First-principles data

Formula, Symmetry, measured, Functional, Lattice constant a [Å], Lattice constant b [Å], Lattice constant c [Å], Density [g/cm³], Mean distance to the nearest neighbour [Å], Shortest distance from Mg to its first shell of neighbours [Å]
magnesium orthovanadate, Cmce, "a = 6.065, b = 11.442, c = 8.316 Å (orthorhombic, powder XRD, on the paper's own axes), density 3.473 g/cm³ (orthorhombic, calculated from unit cell, X-ray)", r2SCAN meta-GGA, 6.032, 11.44, 8.290, 3.516, 1.788, 2.019